First-principles data

At the r²SCAN+SOC level, HfYP2 (C2/m) shows a cell volume per atom of 20.0 Å3/atom.

According to GFN1-xTB (tight binding), MgAg2I4 (P-42m) has a cell volume per atom of 37.0 Å3/atom.

At the PET-MAD-S 1.6 (machine-learned potential) level, NbTaBaF6 (P312) shows a cell volume per atom of 15.1 Å3/atom.

According to r²SCAN-L, BiTaO4 (Cm) has a cell volume per atom of 15.3 Å3/atom. As measured, BiTaO4 (Pnna) has a volume of 13.72 Å³/atom (diffraction).

According to TM, C40 TiSi2 has a cell volume per atom of 13.8 Å3/atom. Measurements on TiSi2 (Fddd) find a volume of 14.14 Å³/atom (diffraction).

According to r2SCAN meta-GGA, SrTa2O6 (C2/m) has a cell volume per atom of 14.7 Å3/atom. Experimentally, SrTa2O6 (Pnma) has a volume of 13.12 Å³/atom (diffraction).

At the AM05 level, K2TlInCl8 (I-4) shows a cell volume per atom of 32.5 Å3/atom.

According to r²SCAN+rVV10, ZnRu3V2 (P4/mmm) has a cell volume per atom of 13.3 Å3/atom.

According to HSE06 hybrid DFT, Fe2MnSi (Fm-3m) (remark: doubtful) has a cell volume per atom of 12.4 Å3/atom. In experiments on it, the volume is 10.92 Å³/atom (diffraction).

According to DFT (PBEsol), MgCa2BaO (P4/mmm) has a cell volume per atom of 26.7 Å3/atom.

At the rev-vdW-DF2 level, InSr2 (I4/mmm) shows a cell volume per atom of 39.4 Å3/atom.

According to optB88-vdW, AlGa3N2P2 (P3m1) has a cell volume per atom of 15.9 Å3/atom.

At the r2SCAN meta-GGA level, ZnMoN2 (P63/mmc) (-0.75% biaxial strain in the (10-10) plane) shows a cell volume per atom of 9.7 Å3/atom.

At the BEEF-vdW level, Au5Zn (P2/m) shows a cell volume per atom of 18.1 Å3/atom.

At the rVV10 level, ZrHf4S9Te (P3m1) (+3% uniaxial strain along [11-20]) shows a cell volume per atom of 24.0 Å3/atom.

According to DFT (PBEsol), PdRuSi2 (P4/mmm) has a cell volume per atom of 13.1 Å3/atom.

According to MS2, Cs2TeCl4Br2 (I4/mmm) has a cell volume per atom of 34.3 Å3/atom.

According to PET-OMAD-S (machine-learned potential), K2SrTa2O7 (I4/mmm) (at 9 GPa) has a cell volume per atom of 13.3 Å3/atom. Measurements on K2SrTa2O7 (I4/mmm) at ambient pressure find a volume of 14.42 Å³/atom (diffraction).

According to rVV10, TaO2 (P-3m1) has a cell volume per atom of 12.8 Å3/atom. As measured, TaO2 (I41/a) has a volume of 11.31 Å³/atom (diffraction).

At the HSE12s level, Si3C (P-3m1) (+1% uniaxial strain along [11-20]) shows a cell volume per atom of 14.6 Å3/atom.

At the r2SCAN meta-GGA level, Ag4Ni (C2/m) (remark: doubtful) shows a cell volume per atom of 15.9 Å3/atom.

At the mBEEF level, ZnPbMg2Se4 (I-42m) shows a cell volume per atom of 28.3 Å3/atom.

At the r2SCAN meta-GGA level, Zn2CdTe3 (P3m1) (at 1.5 GPa) shows a cell volume per atom of 29.8 Å3/atom.

According to HSE06 hybrid DFT, MoZr2HfN4 (P2/m) has a cell volume per atom of 11.3 Å3/atom.

According to DFT (PBEsol), TaTi4CN4 (P3m1) has a cell volume per atom of 10.0 Å3/atom.

According to HISS, Ga4InP3Sb2 (R3m) has a cell volume per atom of 24.3 Å3/atom.

According to r2SCAN meta-GGA, AlIn3Te4 (Pm-3m) has a cell volume per atom of 28.9 Å3/atom.

At the B3LYP level, PdKCsGe2 (P-6m2) shows a cell volume per atom of 45.7 Å3/atom.

According to HSE12s, Hf3Pd (P4/mmm) has a cell volume per atom of 20.3 Å3/atom.

According to DFT-LDA, Pb2CaSrTeS3 (Pm) has a cell volume per atom of 26.8 Å3/atom.

According to r2SCAN meta-GGA, Mg6Ga2N (Fm-3m) has a cell volume per atom of 17.5 Å3/atom.

According to r²SCAN+rVV10, Mg2Na2SbAs (P4mm) (1 + 1 superlattice) has a cell volume per atom of 24.7 Å3/atom.